Simulation summary

We ran HISS on Ti4CuNi (space group P4/mmm) (at 4 GPa) and found that its computed VBM–CBM gap is 0.00 eV.
When Ru7Co (space group Fm-3m, cubic) ((001) plane strained biaxially by -0.8%) is calculated with HSE12, the computed VBM–CBM gap is 0.00 eV.
When HfTiMo2O10 (space group P-1, triclinic) (uniaxial strain ∥ [001]: +1.6%) is calculated with HSE06 hybrid DFT, the computed VBM–CBM gap is 3.79 eV.
When CaSnCl6 (space group R-3, rhombohedral) is calculated with HSE06 hybrid DFT, the computed VBM–CBM gap is 4.30 eV.
When Pt3Al (space group Pm-3m) is calculated with DFT-LDA, the computed VBM–CBM gap is 0.00 eV.
When MgRh2CoC (space group P4/mmm) is calculated with HSE06 hybrid DFT, the computed VBM–CBM gap is 0.00 eV.
When triclinic CuWO4 (space group P-1, triclinic) (uniaxial strain ∥ [001]: +1%) is calculated with DFT (PBEsol), the computed VBM–CBM gap is 0.00 eV. When unstrained CuWO4 (triclinic, wolframite-related, P-1) is measured, the band gap is 2.3 eV (300 K, optical absorption).
When UCd2P2O10 (space group C2/m, monoclinic) is calculated with PBEsol+U, the computed VBM–CBM gap is 2.51 eV.